Ge2N8Si3Sn (Pm) | r2SCAN meta-GGA | theoretical energy gap 3.08 eV
AlN (Fm-3m), -2% biaxial strain in the (111) plane | GW (G0W0 from PBE) | theoretical energy gap 6.23 eV [observed: unstrained AlN (wurtzite, P63mc): band gap 6.0 eV (300 K)]
Hf3InN4 (Pm-3m) | PW91 | theoretical energy gap 0.00 eV
FeNi6Pt (Cmmm) | r2SCAN meta-GGA | theoretical energy gap 0.00 eV
Mg4SSe3 (R3m) | HSE06 hybrid DFT | theoretical energy gap 3.55 eV
Mo3ReS8 (Pmm2), biaxially strained by -0.8% in the (010) plane | GFN1-xTB (tight binding) (remark: doubtful: it relaxed to a cell whose proportions differ from the given one's by over 8%) | theoretical energy gap 0.00 eV
O2Sr (I4/mmm), external pressure of 4 GPa | GW (G0W0 from PBE) | theoretical energy gap 5.07 eV
PbSe3Ti (Amm2) | DFT (PBE) | theoretical energy gap 0.49 eV
TiTaC2 (P4/mmm), +2% uniaxial strain along [100], other dimensions held | DFT (PBEsol) | theoretical energy gap 0.00 eV
Pt3SSe7Sn (P3m1) | HSE06 hybrid DFT | theoretical energy gap 0.00 eV
Br4CdHg, nanosheet, in-plane uniaxial ε = +3.2%, ⊥ shortest lattice translation, other dimensions kept constant | HSE06@PBE | theoretical energy gap 3.16 eV
AlAs2Ga5P4 (P3m1), uniaxially strained by +0.8% along [11-20] | HSE06@PBE | theoretical energy gap 1.05 eV
Sc2GaAlO6 (Cm) | r2SCAN meta-GGA | theoretical energy gap 3.44 eV
AgBiLi2 (F-43m), uniaxially strained by +1% along [001] | r2SCAN+D4 | theoretical energy gap 0.00 eV
GeN4SiZn2 (Pc), +2.25% (001) biaxial strain, out-of-plane dimension fixed | HSE06@PBE | theoretical energy gap 3.76 eV
HfO6Pb2Zr (P4/mmm), with the lattice vectors of Pb2HfTiO6 | r2SCAN meta-GGA | theoretical energy gap 2.83 eV
Al3GaN4 (P-43m), biaxially strained by +2% in the (001) plane | WC | theoretical energy gap 3.07 eV [observed: Al3GaN4 (alloy, P63mc): band gap 5.2 eV (film, doped, 295 K, photoluminescence)]
β-O3Te, external pressure of 5 GPa | HSE06@PBE | theoretical energy gap 2.67 eV [observed: O3Te (VF3-type rhombohedral (phase I, beta-O3Te), R-3c) at ambient pressure: band gap 3.25 eV (powder)]
Ga2Pt (I4/mcm) | DFT (PBE) | theoretical energy gap 0.00 eV [observed: Ga2Pt (CaF2 type, Fm-3m): band gap 0 eV (a metal, no gap)]
hexagonal InGaO3 (P63/mmc), +3% uniaxial strain along [0001], other dimensions held | PBE0@PBE | theoretical energy gap 3.63 eV [observed: unstrained InGaO3 (β-Ga2O3 type, C2/m): band gap 3.3 eV (approximate)]
Li2NbO6Ta (R3) | HSE06@PBE | theoretical energy gap 5.46 eV
TaNbAsP (Imm2), at 7.5 GPa | DFT (PBEsol) | theoretical energy gap 0.00 eV
AsBiK6 (P4/mmm) | HSE03 | theoretical energy gap 0.61 eV
pyrite-type AlHO2, uniaxially strained by +1.6% along [001] | SCAN | theoretical energy gap 6.36 eV
AsGaIn2Sb2 (P3m1), external pressure of 3 GPa | RPBE | theoretical energy gap 0.00 eV
Mo3WSi8 (Immm) | revTPSS | theoretical energy gap 0.00 eV
CdCl4Mg, nanosheet, in-plane ε_xx = ε_yy = -0.75% | revPBE+D3(BJ) | theoretical energy gap 4.56 eV
CaO6SrTi2 (I-42m), -3.6% (001) biaxial strain, out-of-plane dimension fixed | DFT (PBEsol) | theoretical energy gap 2.44 eV
NiSe2 (Pa-3), biaxially strained by -1.5% in the (111) plane | DFT (PBEsol) | theoretical energy gap 0.00 eV
Mg2O2SbSc (I4/mmm), external pressure of 4 GPa | LAK | theoretical energy gap 0.00 eV
PtS3SeSn (Ima2) | DFT (PBE) | theoretical energy gap 0.52 eV
beta-BH4Na (P4_2/nmc), initial space group P42/nmc | DFT-LDA | theoretical energy gap 5.74 eV